Computed values

HSE06@PBE predicts that monoclinic dilithium sulfate (-2% [010] uniaxial strain) has a theoretical band gap of 7.9 eV.
LAK predicts that CsLaSe₆Ti₂ in P6̄m2, #187 has a theoretical band gap of 0.0 eV.
PBEsol predicts that Hg₂STe in P3m1, #156 (biaxially strained by +1% in the (0001) plane, cell otherwise fixed) has a theoretical band gap of 0.0 eV.
PBE gives AlAsIn₂Sb₂ in P3m1, #156 (P = 4 GPa) a theoretical band gap of 0.0 eV.
PBE gives Ag3Au3GaSb in R3m (on the lattice of Ag3Cu3GaSb) a theoretical band gap of 0.0 eV.
LDA (VWN) predicts that LiNbO3-type zinc metagermanate in R3c, #161 has a theoretical band gap of 1.7 eV.
TPSS gives PtRu in R3̄m, #166 (biaxially strained by +1% in the (0001) plane, cell otherwise fixed) a theoretical band gap of 0.0 eV.
r²SCAN gives C₂SiSn in P3m1, #156 (P3m1 atomic arrangement with 12% mixed pairs) a theoretical band gap of 1.3 eV.
PBEsol gives O₆PbSrTi₂ in P4/mmm, #123 (-3% [001] uniaxial strain) a theoretical band gap of 1.8 eV. In the lab, Pb0.5Sr0.5TiO3 (alloy) shows an optical gap of 3.55 eV (film).
HSE06 predicts that AuS₂Sb in C2/c, #15 has a theoretical band gap of 2.2 eV.
HSE06@PBE predicts that BaBrNSr in R3m, #160 (uniaxial strain ∥ [0001]: +2.4%, transverse dimensions constant) has a theoretical band gap of 2.7 eV.
LDA gives Ga2S2Te in I41md (+2.4% biaxial strain in the (001) plane) a theoretical band gap of 1.9 eV.
HSE06@PBE predicts that GaAlAs2 in C222 has a theoretical band gap of 1.7 eV.
HSE06@PBE predicts that CdGe₂O₇Sn in C2, #5 ((001) biaxial strain, ε = -2.4%) has a theoretical band gap of 3.7 eV.
r²SCAN+SOC predicts that Cd₃S₂SnTe₂ in P4/mmm, #123 has a theoretical band gap of 0.0 eV.
r²SCAN predicts that BAs in P63/mmc (remark: doubtful: so small a gap may close between the k-points) has a theoretical band gap of 0.0 eV. As measured, BAs (cubic (zinc blende), F-43m) has a band gap of 1.82 eV (single crystal, 300 K, UV-visible absorption).
GW (G0W0@PBE) predicts that 2H-zinc monosulfide (-3.6% [112̄0] uniaxial strain) has a theoretical band gap of 3.3 eV. Experiment gives unstrained ZnS (P63mc) a band gap of 3.87 eV.
HSE06@PBE predicts that CdZnSSe in Pmm2 (+2% biaxial strain in the (010) plane) has a theoretical band gap of 1.7 eV. In experiments on Cd0.5Zn0.5S0.5Se0.5 (wurtzite, P63mc), the band gap is 2.45 eV (film, 300 K, optical transmission).
PBEsol gives Ga3P2Sb in I-4m2 a theoretical band gap of 0.4 eV. When Ga3P2Sb (alloy, F-43m) is measured, the band gap is 1.7 eV (film, spectroscopic ellipsometry).
PBE predicts that RhTe₂ (rhodium ditelluride) in Pnnm, #58 (-0.5% [010] uniaxial strain) has a theoretical band gap of 0.0 eV. Measurements on unstrained RhTe2 (phase not stated) find a band gap of 0 eV (a metal, no gap).
PBEsol predicts that alpha-quartz silicon(IV) oxide in P3₂21, #154 (P = 16 GPa) has a theoretical band gap of 6.5 eV. As measured, SiO2 (quartz, P3121) at ambient pressure has a band gap of 9.0 eV (approximate).
r²SCAN gives Nb₃O₈Zr in Cmmm, #65 ((010) biaxial strain, ε = +2.4%) a theoretical band gap of 0.0 eV.
MS2 gives CdSe₂Zn in R3m, #160 (biaxially strained by +2% in the (0001) plane, cell otherwise fixed) a theoretical band gap of 1.1 eV. When unstrained CdSe2Zn (alloy, F-43m) is measured, the band gap is 2.1 eV (experimental value quoted from Adachi's 2009 compilation).
RPBE predicts that SnGeSi2O8 in P3m1 has a theoretical band gap of 3.1 eV.